First-principles data

[r²SCAN+SOC] SrMn2Bi2 [P-3m1] (remark: not the ground state): calculated band gap Eg = 0.00 eV
[HISS] ZnAl4As4S [R3m], +1.6% biaxial strain in the (0001) plane: calculated band gap Eg = 2.51 eV
[HSE] CsRbLi2Zn2O4 [C222], +2% uniaxial strain parallel to [001]: calculated band gap Eg = 3.93 eV
[HSE06+D3(BJ)] As5P3 [P3m1], +3% uniaxial deformation along [11-20], cell otherwise fixed: calculated band gap Eg = 0.00 eV
[LDA] fcc iridium, +1.6% uniaxial deformation along [110], cell otherwise fixed: calculated band gap Eg = 0.00 eV [measured: unstrained Ir (Fm-3m): band gap = 0 eV (a metal, no gap)]
[DD-RSH-CAM] lithium nitrate (LiNO3) [R-3c]: calculated band gap Eg = 8.88 eV
[HSE] PdAu4Sn [C2/m], +1.5% (010) biaxial strain: calculated band gap Eg = 0.00 eV
[HLE17] BaCa3O4 [Pm-3m]: calculated band gap Eg = 3.37 eV
[HSE] In2Ga2TiN5 [R3m]: calculated band gap Eg = 0.00 eV
[vdW-DF-cx] V2O5 [P-1], -1% uniaxial strain along [100]: calculated band gap Eg = 1.69 eV [measured: unstrained V2O5 (Pmmn): band gap = 2.1 eV]
[SCAN] Pb2Cd2S3Te [Cm], +0.8% uniaxial strain parallel to [010]: calculated band gap Eg = 0.84 eV
[AM05] Ca2LaTaO6 [R-3], fixed Sr2LaTaO6 cell: calculated band gap Eg = 3.67 eV
[HSE03+SOC] SiGe [Imm2]: calculated band gap Eg = 0.88 eV [measured: Si0.5Ge0.5 (alloy, amorphous): optical gap = 1.45 eV (film, hydrogenated a-Si,Ge:H, about 50 at.% Ge, glow discharge, Tauc plot)]
[HSE] FeBi2 [I4/mcm]: calculated band gap Eg = 0.00 eV
[HISS] magnesium monosulfide (MgS) [Pmmn]: calculated band gap Eg = 4.98 eV
[HSE06@PBE] MgCdSSe [P3m1], at 3 GPa: calculated band gap Eg = 2.84 eV